First-principles data

At the PET-OMat-S+D3(BJ) (machine-learned potential) level, yttrium tantalate (P2₁) (+2% isotropic strain within the (001) plane) shows an atomic volume of 12 Å^3/atom. Experiment gives unstrained YTaO4 (P2/c) a volume of 12.25 Å³/atom (diffraction). According to rigid-ion Morse (force field), Si2GeO6 (C222) (+1% biaxial strain in the (001) plane) has an atomic volume of 15 Å^3/atom.